First-principles data

| Crystal | Space group | lab value | Theory | Remark | Mean atomic volume [Å^3/atom] |
|---|---|---|---|---|---|
| K2PdSe10 | Pbam | - | revPBE | it relaxed far from the starting structure | 41 |
| Fe$_{2}$O$_{9}$Se$_{3}$ | P6$_{3}$/m, No. 176 | volume = 14.04 Å³/atom (293 K, diffraction) | PBE | - | 15 |
| β-AuTi$_{3}$ | - | volume = 16.54 Å³/atom (diffraction) | SCAN | - | 16 |
| Bi$_{2}$O$_{6}$Sr | P$\bar{3}$1m, No. 162 | volume = 15.77 Å³/atom (diffraction) | r2SCAN0 | - | 16 |
| NaSmP2S6 | P21/c | volume = 21.80 Å³/atom (diffraction) | HSEsol | - | 22 |
| clinopyroxene CrGe$_{2}$LiO$_{6}$ | P2$_{1}$/c, No. 14 | volume = 10.79 Å³/atom (295 K, diffraction) | PBEsol, at 300 K with vibrations, on the crystal relaxed again in that | - | 11 |
| C14 TiCr2 | P63/mmc | volume = 14.05 Å³/atom (diffraction) | PBE+D3 | - | 13 |
| ClCrO | Pmmn, No. 59 | - | r2SCAN+D4 | - | 16 |